When chalcopyrite magnesium silicon arsenide is calculated with evGW0 from r2SCAN, the least direct gap by evGW0 is 2.18 eV. In the lab, it shows an optical gap of 1.83 eV (at an unstated temperature).